DFT results

formula; symmetry; measured; theory; volume [Å³/atom]
manganese(III) sulfide (Mn2S3); C2/m; -; DFT-r2SCAN; 18.6
Zr2Pu2O7; Fd-3m; -; DFT-r2SCAN; 13.8
potassium peroxochromate (K3Cr(O2)4); I-42m; volume 14.14 Å³/atom (173 K, diffraction); DFT-r2SCAN; 14.1
β-strontium cyanamide; R-3m; volume 17.12 Å³/atom (293 K, diffraction); DFT-r2SCAN; 17.2